ordered Hf$_{0.5}$Zr$_{0.5}$O$_2$ (010) in Cmmm, no. 65, 3.5 Å film / PBE / surface energy γ: 1.84 J/m^2
chalcopyrite CuAlSe$_2$ (110), 5.9 Å film / HSE03 / theoretical min. direct gap: 1.525 eV; vs lab value: bulk CuAlSe2 (I-42d): band gap = 2.67 eV (295 K)
TaSe$_2$ in P6$_3$/mmc, no. 194, $\mathrm{Cl_{Se}}$ defect, 1 in 16 / PBE+D3(BJ) / a: 3.411 Å / c-axis length: 12.70 Å / avg. dopant–NN distance (3 neighbors): 2.590 Å / relative change in volume per atom: -0.455 %
1T-TiSSe, 2D form, 3 layers / rVV10 / DOS at the Fermi level: 0.224 states/eV per atom
PbSnO$_2$ in P4/nmm, no. 129, 2D form, 4 layers / r²SCAN+rVV10 / EA: 2.51 eV
CdTiBr$_6$, 2D form / PBE / ionization potential: 7.07 eV
ordered Ge$_{0.5}$Si$_{2.5}$N$_4$ in I$\bar{4}$, no. 82, $\mathrm{Ga_{Si}}$ defect (site 2 of 2), 1 in 10 / PBE / substitution energy: 3.01 eV
Sr$_4$As$_2$O (100) in I4/mmm, no. 139, 9.7 Å film / PBE / surface energy γ: 0.64 J/m^2
Ag$_5$Pb$_2$O$_6$ in P$\bar{3}$1m, no. 162, $\mathrm{N_{O}}$ defect, 16.7% N / r2SCAN / a: 5.938 Å / c-axis length: 6.408 Å / avg. dopant–NN distance (4 neighbors): 2.163 Å / relative change in volume per atom: -1.661 %
hcp Re, $\mathrm{Mo_{Re}}$ defect, 1 in 36 / WC / electronic DOS in a window of about ±0.4 eV centered on the Fermi energy: 0.849 states/eV per atom
Bi$_3$SbSe$_3$Te$_3$ in Cm, no. 8, 2D form, 1 layer / PBE+D3(BJ) / formation enthalpy: -0.20 eV/atom
β-Sn$_3$N$_4$ / PET-OMat-S (machine-learned potential) / G$_{Hill}$: 29.66 GPa / isotropic Young's modulus in the Voigt–Reuss–Hill (VRH) scheme: 81.62 GPa / elastic tensor component C$_{11}$: 148.2 GPa / elastic tensor component C$_{12}$: 99.39 GPa / elastic tensor component C$_{13}$: 64.47 GPa / elastic tensor component C$_{33}$: 240.3 GPa; vs lab value: Sn3N4 (γ, spinel, Fd-3m): shear modulus = 64 GPa (nanoindentation)
Si4GeSn3 in P2, Bi substituting for Si (site 1 of 3), 6.25% Bi / PBE (remark: doubtful) / electronic DOS in a window of about ±0.4 eV centered on the Fermi energy: 0.146 states/eV per atom
L11 NiCu (11$\bar{2}$0), 4.9 Å film / LDA (remark: doubtful: it includes the strain energy of another functional's geometry) / surface energy γ: 2.62 J/m^2
TiO$_2$, (100)-oriented slab, about 14 Å thick, with S for the outermost O / PBE / EA: 6.14 eV
ordered Cd$_{0.5}$Hg$_{0.5}$Te in R3m, no. 160 / PBE / V/N: 36.3 Å^3/atom
Mg$_2$SnGeN$_4$ in Pc, no. 7, $\mathrm{C_{N}}$ defect (site 4 of 4), 12.5% C / PBE / total magnetic moment per cell: 1 Bohr magnetons / largest single-site spin moment (m$_{max}$): 0.341 Bohr magnetons
Si3Ge2Sn in P3m1 / TPSS (remark: doubtful: it includes the strain energy of another functional's geometry) / formation enthalpy: 0.10 eV/atom
Li$_2$VO$_3$ (010) in Cc, no. 9, 12.7 Å film / r²SCANh / net magnetization: 0.17 μB per atom
A-type Y$_2$O$_3$ (0001) in P$\bar{3}$m1, no. 164, 17.3 Å film / LDA (remark: doubtful: it includes the strain energy of another functional's geometry) / surface energy γ: 1.13 J/m^2; vs lab value: Y2O3 (cubic, Ia-3): mean surface energy = 1.66 J/m² (surface enthalpy)
Mg$_3$ZnSeS$_3$ in Cm, no. 8 / r2SCAN / average distance d$_{avg}$ from Se to the 4 nearest atoms: 2.513 Å / average distance d$_{avg}$ from S to the 4 nearest atoms: 2.431 Å
WGeSi in Cmcm, no. 63, $\mathrm{Ge_{Si}}$[0] defect, 36-atom cell, from the pure elements / PET-MAD-S 1.6 (machine-learned potential) / defect formation energy: 0.62 eV
PdNiBi$_2$ (11$\bar{2}$0) in P$\bar{3}$m1, no. 164, 4.3 Å film / PBE / electronic DOS in a window of about ±0.2 eV centered on the Fermi energy: 0.564 states/eV per atom
wurtzite BeO in P63mc / SCAN (remark: doubtful: it includes the strain energy of another functional's geometry) / formation enthalpy: -3.08 eV/atom; vs lab value: formation enthalpy = -599 kJ/mol (298 K)
Cd$_2$Hg$_2$ZnS$_5$ (100) in Imm2, no. 44, 8.1 Å film / rSCAN / ionization potential: 6.00 eV
HfSiC$_2$ (11$\bar{2}$0) in R3m, no. 160, 8.2 Å film / PBEsol / surface energy γ: 1.65 J/m^2
Ge$_6$Si in C2/m, no. 12, $\mathrm{Ge_{Si}}$[0] defect, 56-atom cell / PBE / mean radial displacement of the defect's first coordination shell (positive outward): 0.042 Å / largest displacement of a host atom: 0.051 Å
ordered In$_3$Te$_{3.5}$Se$_{0.5}$ in R3m, no. 160, far pair / optB88-vdW (remark: doubtful) / electronic DOS in a window of about ±0.4 eV centered on the Fermi energy: 0.259 states/eV per atom
TaVH in Cm, no. 8 / PBEsol / smallest interatomic separation: 1.771 Å
Y$_3$ScCu$_4$ in Im$\bar{3}$m, no. 229 / r2SCAN / formation enthalpy: -0.23 eV/atom
TiSiO$_4$ (010) in Cmmm, no. 65, 9.4 Å film / HSE03 / theoretical min. direct gap: 1.782 eV
Ti$_2$TaNbRu$_4$ in P4/mmm, no. 123, $\mathrm{B_{i}}$[0] defect, 32-atom cell / PBEsol / electronic DOS in a window of about ±0.4 eV centered on the Fermi energy: 0.643 states/eV per atom